compound & space group & system & experiment & method & average volume per atom [Å³ per atom] \\
\hline
CsCl-type RhIn & Pm-3m & - & volume = 16.32 Å³/atom (diffraction) & SCAN & 16.4 \\
TiAgTl2F6 & Fm-3m & - & - & SevenNet-l3i5 (machine-learned potential) & 20.7 \\
C14 Fe2Ti & - & +3% uniaxial strain along [11-20] & unstrained Fe2Ti (P63/mmc): volume = 13.00 Å³/atom (diffraction) & MACE-MPA-0 (machine-learned potential) & 13.1 \\
zinc-blende InAs & F-43m & -1% uniaxial strain along [001] & unstrained InAs (F-43m): volume = 27.79 Å³/atom (diffraction) & PBE+D3 & 28.7 \\
MoW3S8 & R3m & - & - & DFT-LDA & 16.8 \\
SnPb2Se2Te & I4mm & -2.25% uniaxial strain along [100] & - & GGA-PBEsol & 29.3 \\
TaSiC2 & P6_3mc & - & - & GGA-PBE & 12.5 \\
zincblende MgTe & - & - & MgTe (P63mc): volume = 33.00 Å³/atom (diffraction) & r²SCAN & 33.8 \\
rutile TiO2 & P42/mnm & +0.75% biaxial strain in the (100) plane & unstrained TiO2 (P42/mnm): volume = 10.38 Å³/atom (diffraction) & PET-OMat-S (machine-learned potential) & 10.8 \\
Zn2BTaAs4 & I-4 & - & - & PET-MAD-S 1.6 (machine-learned potential) & 20.7 \\
Mo5Ta3 & Pmmm & +3% biaxial strain in the (010) plane & - & r²SCAN & 17.0 \\
In & I4_1/amd & - & In (I4/mmm): volume = 26.02 Å³/atom (diffraction) & GGA-PBEsol & 26.6 \\
GeSi3C4 & P3m1 & -0.75% biaxial strain in the (0001) plane & - & PET-MAD-S 1.6 (machine-learned potential) & 10.6 \\
Ba2OI2 & Ibam & -2.25% biaxial strain in the (001) plane & - & GGA-PBE & 36.2 \\
ordered W0.5Mo0.5Se2 & C2/m & -3% uniaxial strain along [010] & - & CHGNet 0.3.0+D3(BJ) (machine-learned potential) & 19.7 \\
B2 TiRu & Pm-3m & -0.8% biaxial strain in the (110) plane & unstrained TiRu (Pm-3m): volume = 14.47 Å³/atom (diffraction) & r²SCAN & 14.3 \\
WSSe & Pm & -3.6% biaxial strain in the (001) plane & - & GFN1-xTB (tight binding) & 16.8 \\
CuAlGeSe4 & I-4 & -1% biaxial strain in the (100) plane & - & PET-MAD-S 1.6 (machine-learned potential) & 23.2 \\
GaAl2P3 & P3m1 & - & - & DFT-LDA & 19.9 \\
Zn6Cd2SeS5Te2 & Cmm2 & - & - & GGA-PBE & 24.2 \\
MgSrF4 & Pmn2_1 & - & MgSrF4 (P21): volume = 13.31 Å³/atom (298 K, diffraction) & GGA-PBE & 13.0 \\
Ti2Zr2HfN5 & Immm & +1% biaxial strain in the (001) plane & - & PET-OMat-S (machine-learned potential) & 11.3 \\
ordered Sn0.3125Ge0.6875 & Pm & +0.8% biaxial strain in the (001) plane & - & GFN1-xTB (tight binding) & 27.1 \\
B3P2As & P3m1 & - & - & PBEsol+D3(BJ) & 12.0 \\